Simulation summary

compound, space group, functional, longitudinal wave speed c_L in a polycrystal [km s⁻¹], transverse sound velocity v_t of the polycrystalline aggregate [km s⁻¹], elastic Debye temperature θ_D [K], experiment
Ge, -, PET-OMAD-S (machine-learned potential), 4.683, 2.734, 318.4, "longitudinal speed of sound = 5.5 km/s (single crystal), transverse speed of sound = 3.207 km/s (cubic, 0 K), Debye temperature = 360 K (approximate value)"
zinc-blende Si0.5Ge0.5, F-43m, SevenNet-l3i5 (machine-learned potential), 5.881, 3.228, 383.1, -
InP, -, PET-MAD-S 1.6+D3(BJ) (machine-learned potential), 4.713, 2.492, 282.3, "longitudinal speed of sound = 4.99 km/s, transverse speed of sound = 3.103 km/s (zincblende, 300 K, one of two shear modes), Debye temperature = 321 K (zincblende, 0 K)"
ordered Al0.25Ga0.75As0.75Sb0.25, Pmm2, DFT-PBEsol, 4.832, 2.783, 318.4, -
HfSnSiGeO8, Cmm2, DFT-PBE, 7.338, 4.099, 615.3, -
Ba2SeS3, P1, DFT-PBE, 3.573, 1.814, 192.8, -
GeCSi10, Cm, MACE-MPA-0 (machine-learned potential), 7.030, 4.082, 507.2, -
Si4Ge3C, P-43m, DFT-PBE, 6.803, 4.078, 506.9, -
Ba2ZrTaO6, Fm-3m, DFT-PBEsol, 6.324, 3.516, 481.9, -
In2Ga4PSbAs4, Pm, SevenNet-l3i5 (machine-learned potential), 4.178, 2.310, 258.4, -
ordered InAs0.25P0.5Sb0.25, P-42m, PET-MAD-S 1.6 (machine-learned potential), 4.157, 2.197, 239.3, -
zinc-blende CdS, F-43m, RPBE, 4.042, 2.012, 223.5, "CdS (P63mc): longitudinal speed of sound = 4.5 km/s (single crystal, 300 K, piezoelectrically active mode), Debye temperature = 215 K (from elastic constants, low-temperature limit, T = 0); CdS (wurtzite, P63mc): transverse speed of sound = 1.84 km/s"
ordered CoAl0.25Ga0.75, Im-3m, DFT-PBE, 5.834, 3.047, 445.0, -
SrSi2, P4332, DFT-PBE, 5.429, 3.023, 349.9, "Debye temperature = 380 K (polycrystal, from elastic constants, quoted from Hashimoto et al.)"
Na2SbPN4, I-4, DFT-PBEsol, 6.247, 3.503, 493.2, -
ordered AlAs0.75P0.25, P-43m, PET-OMAD-S (machine-learned potential), 5.959, 3.314, 390.6, -